When Se$_2$Te (space group C2, no. 5) is calculated with r2SCAN+D3(BJ), the volume is 28.9 A^3/atom. When Nb$_3$WS$_6$ (space group R3, no. 146) is calculated with r²SCAN, the N(E) within ~0.2 eV of E$_F$ is 0.556 states/eV per atom. We ran HSE12 on CH$_3$Cl (space group Cmc2$_1$, no. 36) and found that its m$_e$* is 0.80 mₑ. We ran HSE on Ti$_2$BAs (space group Cmcm, no. 63) (same cell size and shape as Zr$_2$BAs) and found that its calculated band-gap energy is 0.00 eV. When Sc$_3$Pt$_2$Ga (space group Immm, no. 71) ((010)-plane biaxial strain: +1%) is calculated with GGA-PBEsol, the calculated band-gap energy is 0.00 eV. We ran HSEsol on Be$_3$Zn$_3$SeTe$_5$ (space group P3m1, no. 156) and found that its calculated E$_g$ (direct) is 1.854 eV and its directionally averaged hole effective mass (harmonic mean) is 0.353 mₑ. We ran PET-OMAD-S (machine-learned potential) on copper aluminum diselenide (space group Pmm2, no. 25) and found that its E − E(I-42d ordering) is 9.133 meV per atom. When Sr$_2$AsI (space group R-3m, no. 166) is calculated with mBJ, the m$_e$* is 0.50 mₑ. When VPtPdCu (space group F-43m, no. 216) is calculated with RPA@PBEsol (remark: doubtful: it includes the strain energy of another functional's geometry), the ΔE$_f$ is -0.26 eV/atom. We ran HSE on Cd$_5$Sn$_3$ (space group P4/mmm, no. 123) (remark: doubtful: it relaxed to a cell whose proportions differ from the given one's by over 8%) and found that its calculated band-gap energy is 0.00 eV. When Hf$_5$PbSe$_8$ (space group C2/m, no. 12) ((100)-plane biaxial strain: +1%) is calculated with rVV10, the N(E) within ~0.4 eV of E$_F$ is 0.509 states/eV per atom, the strain energy is 1.802 meV per atom and the avg. in-plane stress (+ = tension) is 1.128 GPa. When Sc$_8$SnP$_6$ (space group R-3, no. 148) (pressurized to 1.5 GPa) is calculated with r²SCAN, the unit cell dimension a is 6.504 angstrom, the c lattice constant is 26.10 angstrom, the calculated density is 3.460 g cm⁻³, the mean distance to the closest neighbouring atom is 2.583 angstrom and the avg. NN distance at the Sn site (6 neighbors) is 2.755 angstrom. When CH$_2$P$_4$ (space group P1, no. 1) is calculated with r2SCAN+D3(BJ), the calculated density is 1.712 g cm⁻³, the mean distance to the closest neighbouring atom is 1.549 angstrom, the unit cell dimension a is 4.111 angstrom, the unit cell dimension b is 6.095 angstrom, the c lattice constant is 6.120 angstrom and the average distance from the P site to its first coordination shell is 1.942 angstrom. We ran GFN1-xTB (tight binding) on Pt$_7$Cu (space group Fm-3m, no. 225) (uniaxial strain ∥ [111]: -2%) and found that its strain energy is 0.505 meV per atom and its uniaxial stress σ (positive in tension) is -0.922 GPa. When Nb$_2$Sn$_3$S$_{10}$ (space group C2/m, no. 12) (under +4.5% shear between [010] and [100]) is calculated with HSE06+D3(BJ), the calculated E$_g$ (direct) is 0.882 eV. When Hf$_5$AgIn$_4$ (space group P4/mmm, no. 123) is calculated with DFT-LDA (remark: doubtful: it includes the strain energy of another functional's geometry), the ΔE$_f$ is -0.19 eV/atom. We ran HSE on TiNi$_5$ (space group Cmmm, no. 65) ((001)-plane biaxial strain: -1.5%) and found that its N(E) within ~0.2 eV of E$_F$ is 0.450 states/eV per atom, its strain energy is 4.489 meV per atom and its avg. in-plane stress (+ = tension) is -4.292 GPa. Experiment gives MnS2 (Pa-3) a formation enthalpy of -210 kJ/mol (298 K, thermochemical tables). We ran rev-vdW-DF2 on manganese disulfide (space group P6$_3$mc, no. 186) and found that its ΔE$_f$ is -0.69 eV/atom. We ran HSE12s on vanadium monotelluride (space group Cmcm, no. 63) ((001)-plane biaxial strain: +2%) and found that its calculated band-gap energy is 0.40 eV. When Re$_4$S$_2$Te$_3$Se$_3$ (space group Pm, no. 6) is calculated with rVV10, the ΔE$_f$ is -0.09 eV/atom. When V7Ag (space group Im-3m) is calculated with HSE, the B$_0$ is 199 GPa. We ran HSE on Hf$_4$NiPd$_7$Al$_4$ (space group P-43m, no. 215) and found that its calculated band-gap energy is 0.00 eV. When Mo$_3$C$_2$ (space group P4/mbm, no. 127) (same cell size and shape as Mo$_3$B$_2$) is calculated with r²SCAN, the N(E) within ~0.2 eV of E$_F$ is 0.749 states/eV per atom. When CoMoSe$_4$ (space group P2/c, no. 13) is calculated with GGA-PBEsol, the B$_0$ is 117 GPa.